{"compound": "Hf₄Ag₃Au₅", "space_group": "No. 107", "method": "PBEsol", "cell volume per atom [Å³/atom]": 18.1}
{"compound": "TiMnPtAl", "space_group": "No. 216", "method": "PET-OMat-S (machine-learned potential)", "aggregate compressional wave velocity V_P [km/s]": 5.789, "isotropic aggregate V_S [km/s]": 3.254, "Θ_D (elastic) [K]": 450.4}
{"compound": "Hf₄Ti₂SiGe₃", "space_group": "No. 38", "system": "+2.4% strain along [100], no Poisson relaxation", "method": "HSE06", "average DOS within approximately ±0.2 eV of the Fermi level [states/eV per atom]": 0.584, "E(ε) − E(0) [meV per atom]": 7.549, "stress along the uniaxial loading direction (positive for tension) [GPa]": 5.458}
{"compound": "MnPt₃", "space_group": "No. 123", "system": "ε_biax = +1.6% in the (001) plane", "method": "PBEsol", "cell volume per atom [Å³/atom]": 14.6, "observed": "unstrained MnPt3 (Pm-3m): volume = 14.80 Å³/atom (diffraction)"}